Simulation summary

formula & space group & case & experimental value & theory & calculated band gap [eV] \\
\hline
tetragonal CaSnHf$_2$O$_6$ & P4/mmm, no. 123 & - & - & HSE06@PBE & 4.00 \\
tetragonal PbGe$_3$ & P$\bar{4}$m2, no. 115 & - & - & WC & 0.00 \\
orthorhombic GeSiO$_4$ & Pmn2$_1$, no. 31 & +2.4% (001) biaxial strain & - & DFT (PBEsol) & 2.52 \\
tetragonal La$_2$TiBiO$_6$ & P4/mmm, no. 123 & - & - & r2SCAN meta-GGA & 0.00 \\
hexagonal TiMn$_2$ & P6$_3$/mmc, no. 194 & - & - & revTPSS & 0.00 \\
rhombohedral InGa$_3$AlP$_5$ & R3m, no. 160 & (0001) plane strained biaxially by +2.25%, remaining dimensions unchanged & - & r2SCAN meta-GGA & 1.39 \\
cubic La$_3$HgN & Pm$\bar{3}$m, no. 221 & at p = 1 GPa & - & DFT (PBE) & 0.00 \\
monoclinic MgSn$_3$O$_4$ & Cm, no. 8 & ε_[001] = -1.2%, uniaxial & - & PBE0@PBE & 2.46 \\
monoclinic GeO$_2$ & C2/c, no. 15 & +0.8% (001) biaxial strain & unstrained GeO2 (amorphous): optical gap 5.63 eV & PBE0@PBE & 5.98 \\
diamond cubic Si & Fd-3m & - & band gap 1.1 eV (crystalline) & HSE06 hybrid DFT & 1.25 \\
PbFCl & F-43m & - & PbFCl (P4/nmm): band gap 5.2 eV (single crystal, reflection spectroscopy) & GW (G₀W₀@PBEsol) & 5.15 \\
orthorhombic CsAu$_2$Cl$_3$ & Cmcm, no. 63 & - & - & HSE06 hybrid DFT & 3.18 \\
orthorhombic CdHg$_3$STe$_3$ & Pmm2, no. 25 & - & - & DFT (PBEsol) & 0.00 \\
cubic BaPbLaPO$_6$ & F$\bar{4}$3m, no. 216 & - & - & HSE06@PBE & 4.48 \\
hexagonal Mg$_2$PBr & P$\bar{6}$m2, no. 187 & - & - & WC & 0.78 \\
matlockite-type BaFCl & - & - & - & HSE06 hybrid DFT & 6.82 \\
orthorhombic Pb$_3$ZrTi$_2$O$_9$ & Cmmm, no. 65 & - & - & HSE06 hybrid DFT & 3.24 \\
orthorhombic MgZn$_3$O$_4$ & Amm2, no. 38 & ε_[010] = -2.4%, uniaxial & MgZn3O4 (alloy, P63mc): band gap 3.83 eV (film, optical absorption) & HSE06@PBE & 2.98 \\
3R-MoSe$_2$ & - & (0001) plane strained biaxially by +1.5%, remaining dimensions unchanged & MoSe2 (3-layer polytype, R3m): optical gap 1.51 eV (nanostructure, 2 layers, photoluminescence) & r2SCAN0 & 1.96 \\
cubic MnNiGa$_2$ & Fm$\bar{3}$m, no. 225 & - & - & rSCAN & 0.00 \\
monoclinic Os$_3$NiSb$_3$As$_5$ & Pm, no. 6 & using the Fe$_3$NiSb$_3$As$_5$ cell parameters & - & DFT (PBE) & 0.00 \\
trigonal CuAl$_5$ & P$\bar{3}$m1, no. 164 & ε_[0001] = -3%, uniaxial & - & optB86b-vdW & 0.00 \\
hexagonal WMo$_3$Te$_8$ & P$\bar{6}$m2, no. 187 & - & - & DFT-LDA & 0.70 \\
cubic BaTiO$_3$ & Pm$\bar{3}$m, no. 221 & - & band gap 3.41 eV (thermal gap from high-temperature equilibrium conductivity (above 600 C), conductivity minimum vs PO2) & HSEsol & 3.11 \\